Compound  Symmetry  Case  Method  Remark  Result  observed
Ag2Cd2InGa  Pm  +2.4% biaxial strain in the (001) plane  r²SCAN  -  cell length a 5.672 Å; cell length b 3.151 Å; c 6.909 Å; density 8.423 g/cc; ⟨dNN⟩ 2.845 Å; shortest Cd nearest-neighbour distance 2.888 Å  -
VSe  No. 194  +0.8% uniaxial strain along [1-100]  r²SCAN  not the ground state  cell length a 3.809 Å; c 6.187 Å; density 5.579 g/cc; ⟨dNN⟩ 2.681 Å; shortest Se nearest-neighbour distance 2.681 Å; maximum first-shell bond length around selenium 2.689 Å  unstrained VSe (NiAs type, P63/mmc): a = 3.58, c = 5.98 Å (composition may deviate from nominal)
Sr2InBi5  No. 139  started as I4/mmm  r²SCAN  -  cell length a 7.142 Å; c 9.991 Å; density 8.699 g/cc; ⟨dNN⟩ 3.552 Å; shortest Bi nearest-neighbor distance 3.552 Å  -
BiAlO3  No. 54  -  HSE  -  cell length a 5.339 Å; cell length b 5.035 Å; c 9.944 Å; density 7.056 g/cc; ⟨dNN⟩ 1.852 Å  BiAlO3 (perovskite, R3c): density = 8.201 g/cm³ (from unit-cell volume)
MgMnSe2  No. 123  at 5 GPa  GGA-PBEsol  not the ground state  cell length a 3.702 Å; c 15.79 Å; density 5.460 g/cc; ⟨dNN⟩ 2.596 Å; shortest Mn nearest-neighbour distance 2.567 Å; maximum first-shell bond length around manganese 2.621 Å  -
baddeleyite-type ScOF  -  +1% biaxial strain in the (001) plane  r²SCAN  -  cell length a 5.235 Å; cell length b 5.211 Å; c 5.226 Å; density 3.787 g/cc; ⟨dNN⟩ 2.104 Å; shortest F nearest-neighbour distance 2.147 Å  ScOF (P21/c): a = 5.167, b = 5.147, c = 5.248 Å (experimental cell quoted from Mater. Res. Bull. 14, on the paper's own axes)
SrCuCrS3  No. 11  spins parallel  GGA-PBEsol  -  cell length a 7.322 Å; cell length b 3.704 Å; c 8.439 Å; density 4.550 g/cc; ⟨dNN⟩ 2.419 Å  -
orthorhombic Cu2GeSe3  -  +1.5% uniaxial strain along [010]  r²SCAN  -  cell length a 3.987 Å; cell length b 11.90 Å; c 5.491 Å; density 5.566 g/cc; ⟨dNN⟩ 2.392 Å; shortest Ge nearest-neighbour distance 2.383 Å  Cu2GeSe3 (Imm2): a = 5.589, c = 5.485 Å (298 K, on the paper's own axes); unstrained Cu2GeSe3 (Imm2): density = 5.57 g/cm³